{"formula": "orthorhombic ordered Sn0.5Si0.5O2", "sg": "Cmmm", "case": "+0.75% biaxial strain in the (010) plane", "xc": "DFT-PBEsol", "maximum first-shell bond length around tin [Å]": 2.077, "(010) out-of-plane strain [%]": -0.168}
{"formula": "trigonal ordered MoS1.75Se0.25", "sg": "P3m1", "case": "-1.5% biaxial strain in the (0001) plane", "xc": "DFT-HSE06", "calculated band-gap energy [eV]": 1.2}
{"formula": "antifluorite Rb2S", "xc": "DFT-PBEsol", "G_Hill [GPa]": 8.03, "Hill-averaged Young's modulus [GPa]": 20.92, "elastic constant C11 [GPa]": 31.35, "elastic constant C12 [GPa]": 10.80, "elastic constant C44 [GPa]": 6.81}
{"formula": "tetragonal strontium gold manganese arsenide (SrAuMnAs2)", "sg": "I-4m2", "xc": "DFT-r2SCAN", "total magnetic moment per atom [Bohr magnetons per atom]": 0.8}
{"formula": "Pb2SnTiO6", "sg": "P4mm", "xc": "DFT-PBEsol", "me* [m0]": 0.44}
{"formula": "trigonal TiSn3S4Se4", "sg": "P3m1", "case": "-0.75% biaxial strain in the (0001) plane", "xc": "PBE+D3(BJ)", "lattice parameter a [Å]": 3.656, "c-axis length [Å]": 23.79, "density [g cm⁻³]": 5.114, "mean nearest-neighbor separation [Å]": 2.595, "d_min(Se–first shell) [Å]": 2.610, "maximum first-shell bond length around selenium [Å]": 2.683}
{"formula": "Ba2RuTaO6", "sg": "P4/mmm", "case": "+2.4% biaxial strain in the (001) plane", "xc": "DFT-PBEsol", "volume per atom [Å^3/atom]": 14}
{"formula": "hcp Cu", "xc": "DFT-PBE", "frequency of the lowest Γ-point optical mode (negative values denote imaginary frequencies) [1/cm]": 107.0}
{"formula": "tetragonal ordered Hf0.75Ti0.25O2", "sg": "P-4m2", "case": "at 12 GPa", "xc": "PBE0", "calculated band-gap energy [eV]": 4.6}
{"formula": "orthorhombic AsSbSeTe2", "sg": "Imm2", "xc": "PET-MAD-S 1.6 (machine-learned potential)", "ΔHf [eV per atom]": 0.0}
{"formula": "B2 MgAu", "sg": "Pm-3m", "xc": "optB88-vdW", "volume per atom [Å^3/atom]": 18, "observed": "volume = 17.31 Å³/atom (diffraction)"}
{"formula": "GeBi2Se2Te2", "case": "isolated sheet", "xc": "r²SCAN+rVV10", "mean in-plane stiffness (2D Young's modulus) [N/m]": 78.36}
{"formula": "V2WTa", "sg": "Fm-3m", "xc": "DFT-PBEsol", "electronic DOS in a window of about ±0.2 eV centered on the Fermi energy [states/eV per atom]": 1.233, "average electron speed at the Fermi level [10⁵ m/s]": 4.857, "G_Hill [GPa]": 60.22, "Hill-averaged Young's modulus [GPa]": 166.3, "elastic constant C11 [GPa]": 346.9, "elastic constant C12 [GPa]": 175.0}
{"formula": "tetragonal lead ruthenium titanium oxide (Pb2RuTiO6)", "sg": "I4/m", "case": "on the lattice of Pb2RuSnO6", "xc": "DFT-PBEsol", "mean nearest-neighbor separation [Å]": 2.141, "mean distance between the titanium site and the 6 closest atoms [Å]": 2.008}
{"formula": "rhombohedral In2Al3NAs4", "sg": "R3m", "xc": "r²SCAN+rVV10", "calculated band-gap energy [eV]": 0.0}
{"formula": "monoclinic ordered Zr0.25Ti0.75O2", "sg": "P2", "case": "+0.8% uniaxial strain along [001]", "xc": "DFT-PBEsol", "volume per atom [Å^3/atom]": 11}
{"formula": "orthorhombic ruthenium palladium cobalt silicide (RuPd2Co3Si3)", "sg": "Amm2", "xc": "DFT-PBEsol", "lattice parameter a [Å]": 3.658, "unit-cell parameter b [Å]": 10.05, "c-axis length [Å]": 5.963, "density [g cm⁻³]": 8.710, "mean nearest-neighbor separation [Å]": 2.314}
{"formula": "orthorhombic barium manganese fluoride (Ba2MnF6)", "sg": "Cmce", "xc": "DFT-r2SCAN", "total magnetic moment per atom [Bohr magnetons per atom]": 0.0}
{"formula": "rock-salt CaS", "sg": "Fm-3m", "case": "-1.5% biaxial strain in the (001) plane", "xc": "WC", "remark": "doubtful", "me* [m0]": 0.41}
{"formula": "NbHfCSn", "sg": "R3m", "case": "at 1 GPa", "xc": "DFT-PBEsol", "lattice parameter a [Å]": 3.257, "c-axis length [Å]": 24.04, "density [g cm⁻³]": 9.071, "mean nearest-neighbor separation [Å]": 2.283, "mean distance between the niobium site and the 4 closest atoms [Å]": 2.838}
{"formula": "orthorhombic FePI", "sg": "Pmn21", "case": "+2% uniaxial strain along [010]", "xc": "DFT-r2SCAN", "strain energy per atom [meV/atom]": 1.829, "uniaxial stress (tension positive) [GPa]": 1.620}
{"formula": "monoclinic ordered W0.25Mo0.75N", "sg": "P2/m", "xc": "PET-OMat-S (machine-learned potential)", "remark": "without LO-TO splitting", "highest Γ-point phonon frequency [1/cm]": 600}
{"formula": "monoclinic CuMnSeTe", "sg": "Cm", "xc": "DFT-PBE", "total magnetic moment per atom [Bohr magnetons per atom]": 0.0}
{"formula": "BaPbTi2O6", "sg": "I4mm", "case": "+1.6% biaxial strain in the (001) plane", "xc": "DFT (LDA)", "remark": "doubtful", "me* [m0]": 0.68}